{"compound": "Li4CuCl5", "space_group": "#139", "method": "r²SCAN+rVV10", "density-of-states mass of the electrons [mₑ]": 0.73, "electron mass in the lightest direction [mₑ]": 0.43, "electron mass in the heaviest direction [mₑ]": 3.40, "electrons' distance to the next band at their edge [eV]": 2.29, "density-of-states mass of the holes [mₑ]": 2.66, "hole mass in the lightest direction [mₑ]": 0.66}
{"compound": "TiCrH4", "space_group": "#166", "method": "DFT-r2SCAN", "largest atomic moment [μB]": 2.48, "magnetisation [T]": 0.00, "size of the spin polarisation at Fermi level [%]": 0.0, "lead of parallel spins over the best other order [meV per magnetic atom]": -56}
{"compound": "La2Mg2BeSi3", "space_group": "#38", "method": "DFT-r2SCAN", "phonon-limited resistivity at 300 K along the best direction in r2SCAN [μΩ cm]": 24.28, "ratio of the highest to the lowest resistivity by direction in r2SCAN": 2.58, "phonon-limited resistivity at 77 K by Ziman's formula in r2SCAN [μΩ cm]": 3.72, "rise of the phonon-limited resistivity with temperature at 300 K [% per K]": 0.394, "Drude lifetime of the electrons at 300 K in r2SCAN [fs]": 15.0, "plasma energy in r2SCAN [eV]": 3.10}
{"compound": "ZrSiP", "space_group": "#62", "method": "DFT-PBEsol", "magnetic moment [μB/atom]": 0.00}
{"compound": "KZrS2", "space_group": "#166", "method": "DFT-r2SCAN", "formation energy [eV/atom]": -1.76}
{"compound": "Rb2ZnTiO4", "space_group": "#7", "method": "DFT-r2SCAN", "magnetic moment [μB/atom]": 0.00}
{"compound": "HfW3O8", "space_group": "#156", "method": "DFT-HSE06", "calculated band gap [eV]": 1.95}
{"compound": "layered Li2MnO3", "space_group": "#12", "method": "r²SCAN+U", "calculated least direct gap [eV]": 2.99, "observed": "optical gap 2.03 eV (roughly, at an unstated temperature, from the optical absorption edge)"}
{"compound": "CsPdPtSe3", "space_group": "#12", "method": "r²SCAN+rVV10", "lowest optical vibration at Γ [cm⁻¹]": 41, "highest vibration at Γ, with the longitudinal shift [cm⁻¹]": 244}
{"compound": "BaCaPCl", "space_group": "#160", "method": "r²SCAN+rVV10", "density [g/cm³]": 3.40, "energy above competing phases [meV/atom]": 44, "cohesive energy [eV/atom]": 4.27}
{"compound": "La3AlO6", "space_group": "Cmc21", "method": "DFT-HSE06", "calculated band gap [eV]": 5.80}
{"compound": "PtO2", "space_group": "#62", "method": "DFT-r2SCAN", "density [g/cm³]": 10.68, "energy above competing phases [meV/atom]": 41, "cohesive energy [eV/atom]": 4.37, "observed": "PtO2 (P-3m1): density 10.2 g/cm³"}
{"compound": "BaMg2P2", "space_group": "P-3m1", "method": "DFT-HSE06", "calculated band gap [eV]": 1.79}
{"compound": "Au3TlBi2", "space_group": "#156", "method": "DFT-PBE", "magnetic moment [μB/atom]": 0.00}
{"compound": "Sr(N3)Cl", "space_group": "#11", "method": "r²SCAN+rVV10", "formation energy [eV/atom]": -1.10}
{"compound": "RaSr2Ca", "space_group": "#123", "method": "DFT-PBEsol", "density [g/cm³]": 3.49, "states at Fermi level [per eV per atom]": 0.95}
{"compound": "Si5H3Cl", "space_group": "#143", "method": "a calculation of effective masses (r²SCAN on HSE06+D3's structure, without spin-orbit coupling)", "mean hole mass [mₑ]": 0.73, "density-of-states mass of the electrons [mₑ]": 3.33, "electron mass in the lightest direction [mₑ]": 0.24, "electron mass in the heaviest direction [mₑ]": 48.57, "electrons' distance to the next band at their edge [eV]": 0.86, "density-of-states mass of the holes [mₑ]": 1.57}
{"compound": "CuZn2GaS4", "space_group": "I-4", "system": "temperature: 300", "method": "DFT-r2SCAN", "share of the heat-carrying phonons' scattering that is by four-phonon collisions at 300 K by the Boltzmann equation in r2SCAN [%]": 14, "free path beyond which half of the heat is carried at 300 K by the Boltzmann equation in r2SCAN [nm]": 278.4}
{"compound": "Ra2SrBr6", "space_group": "Immm", "method": "r²SCAN+rVV10", "calculated least direct gap [eV]": 4.84}
{"compound": "MgTiO2", "space_group": "R3m", "method": "DFT-r2SCAN", "density [g/cm³]": 4.60, "energy above competing phases [meV/atom]": 111, "cohesive energy [eV/atom]": 5.80}
{"compound": "Pb2ZrTiO6", "space_group": "#8", "method": "r²SCAN+rVV10", "density [g/cm³]": 7.92, "energy above competing phases [meV/atom]": 26, "cohesive energy [eV/atom]": 6.09}
{"compound": "TlVO3", "space_group": "#8", "method": "r²SCAN+rVV10", "volume [Å³/atom]": 14.4}
{"compound": "BaHfN2", "space_group": "#129", "method": "PBEsol, Reuss's bound at 300 K", "Reuss bulk modulus at 300 K by PBEsol [GPa]": 107}
{"compound": "Y7Mg3Ru4Cl2", "space_group": "#99", "method": "r²SCAN+rVV10", "magnetic moment [μB/atom]": 0.00}